Simulation summary

- Bi4O2S2TeSe (space group Cm): rVV10 ΔEf -0.7 eV atom⁻¹
- Cs2SrSn2SeS3 (space group Cm): HSE06 D_calc 4.197 g cm⁻³, average nearest-neighbor distance 2.819 Å, lattice constant a 18.39 Å, unit cell dimension b 4.198 Å, lattice constant c 8.857 Å, conventional unit-cell parameter β 117.6 °
- cesium silver iodide (Cs2AgI) (space group P4/mmm): MGGAC hole effective mass mh* harmonically averaged over directions 0.364 m_0
- potassium thallium fluoride (KTl3F4) (space group Pm): PET-MAD-S 1.6 (machine-learned potential) GH 8.37 GPa, Hill-averaged Young's modulus 22.30 GPa, isotropic Poisson ratio (VRH) 0.333, longitudinal wave speed cL in a polycrystal 2.143 km/s, polycrystalline shear wave velocity 1.074 km/s, θD from the mean sound velocity 130.3 K
- Mo-Cu compound Mo2Cu (space group I4/mmm), in the Mo2Al lattice: r²SCAN average nearest-neighbor distance 2.681 Å, mean bond length between the Cu site and its 14 nearest neighbours 2.914 Å
- Al4SiC4 (space group P63mc), -0.75% biaxial strain in the (0001) plane: PBEsol cell volume per atom 11 Å^3/atom [experimental value: unstrained Al4SiC4 (P63mc): volume 11.20 Å³/atom (298 K, diffraction)]
- Al2SiS (space group I-42d): PET-MAD-S 1.6 (machine-learned potential) c44 43.54 GPa, isotropic Poisson ratio (VRH) 0.294, longitudinal wave speed cL in a polycrystal 7.300 km/s, polycrystalline shear wave velocity 3.946 km/s, θD from the mean sound velocity 470.9 K
- Pt-Au-Cu compound Pt2AuCu3 (space group P4/mmm): PBEsol cell volume per atom 13 Å^3/atom
- vanadium molybdenum oxide (V2MoO8) (space group Cm): r²SCAN (remark: doubtful: two programs disagree under PBEsol) lattice constant c 4.260 Å
- Ir-Rh-Zn-Al compound IrRhZnAl (space group F-43m), -1.6% biaxial strain parallel to (110): r²SCAN mean density of states in a window of roughly ±0.2 eV centred on EF 0.231 states/eV per atom, Fermi velocity averaged over the Fermi surface 9.767 10⁵ m/s, energy difference ΔE with respect to the unstrained lattice 9.657 meV/atom, average of the two in-plane principal stresses (tension taken as positive) -7.522 GPa
- GaAl2P3 (space group Imm2), -1% uniaxial strain along [100]: B3LYP theoretical E_gap 2.9 eV
- lithium lanthanum telluride (LiLaTe2) (space group R-3m): LDA (VWN) theoretical smallest valence-to-conduction band gap at the same k-point 1.942 eV
- SrGa2Ge2 (space group P-3m1): HSE12 theoretical E_gap 0.0 eV
- copper tin sulfide (Cu2SnS3) (space group Imm2), -2% biaxial strain parallel to (001): r²SCAN lattice constant a 3.799 Å, unit cell dimension b 11.26 Å, lattice constant c 5.520 Å, D_calc 4.809 g cm⁻³, average nearest-neighbor distance 2.306 Å, min. S–1NN distance 2.281 Å [experimental value: unstrained Cu2SnS3 (cubic, F-43m): density 4.69 g/cm³ (X-ray density)]
- Nb-Cr compound Nb2Cr (space group I4/mcm): r2SCAN+rVV10 cell volume per atom 16 Å^3/atom
- gadolinium cobalt germanide (GdCo2Ge2) (space group I4/mmm): LDA (remark: not the ground state) mean density of states in a window of roughly ±0.2 eV centred on EF 0.727 states/eV per atom, DOS spin polarization near EF 2.95 %, largest on-site spin moment 6.892 μ_B
- Ti-Mn-Au compound TiMnAu4 (space group C2/m): optPBE-vdW mean density of states in a window of roughly ±0.2 eV centred on EF 0.541 states/eV per atom, DOS spin polarization near EF 24.61 %, largest on-site spin moment 3.965 μ_B
- barium ruthenium carbide (BaRu2C2) (space group I4/mmm): HSE06 ΔEf 0.0 eV atom⁻¹
- Al2Te2ClBr (space group Cm): BLYP+D3 lowest Γ-point phonon frequency excluding acoustic modes (imaginary reported as negative) 38.04 cm⁻¹
- Au2Ga2Se3Te (space group C2): PBEsol (remark: without LO-TO splitting) highest Γ-point phonon frequency 236 cm⁻¹
- K3Zn2F7 (space group I4/mmm), +0.8% biaxial strain in the (100) plane: r2SCAN+D3(BJ) theoretical E_gap 4.9 eV
- Zr2CAs (space group R3m): PBEsol ΔEf -1.0 eV atom⁻¹
- tantalum niobium molybdenum carbide (TaNb3Mo2C3) (space group P3m1): LDA (remark: doubtful: it includes the strain energy of another functional's geometry) ΔEf -0.5 eV atom⁻¹
- lanthanum zinc germanide (LaZn3Ge) (space group I4mm): PBEsol (remark: without LO-TO splitting) highest Γ-point phonon frequency 226 cm⁻¹